Computed values

* C5 Ta6 (space group C2/m): PBEsol average volume per atom 11.8 Å3/atom
* Pb2 Se2 Sn1 Te1 (space group P-3m1), biaxially strained by +3% in the (10-10) plane: rev-vdW-DF2 average volume per atom 32.7 Å3/atom
* As2 P1 Sc6 Se3 (space group C2/m): r²SCAN+SOC average volume per atom 20.1 Å3/atom
* diamond (C), uniaxially strained by +1.2% along [111]: r2SCAN average volume per atom 5.7 Å3/atom; vs lab value: unstrained C (Fd-3m): volume = 5.67 Å³/atom (303 K, diffraction)
* In1 Mo1 Zn2 (space group P4/mmm): WC average volume per atom 16.9 Å3/atom
* Pt2 S5 Se1 Zr1 (space group Cm): rVV10 average volume per atom 21.9 Å3/atom
* Ba1 Nb2 O8 Ti1 (space group P-3m1): PET-OMat-S+D3(BJ) (machine-learned potential) average volume per atom 17.3 Å3/atom
* Au3 Cs1 Te2 (space group P-3m1): r2SCAN (remark: doubtful: it relaxed to a cell whose proportions differ from the given one's by over 8%) average volume per atom 35.8 Å3/atom
* Co4 Ge4 Nb1 Ta3 (space group P-43m): PBEsol average volume per atom 15.0 Å3/atom
* C3 Nb1 Ta5 (space group P3m1): r2SCAN average volume per atom 13.9 Å3/atom
* Bi1 F6 Na1 (space group R-3): PET-MAD-S 1.6 (machine-learned potential) average volume per atom 15.5 Å3/atom; vs lab value: volume = 16.36 Å³/atom (diffraction)
* Mo1 Pt2 W1 (space group P4/mmm): PET-OMAD-S (machine-learned potential) average volume per atom 15.0 Å3/atom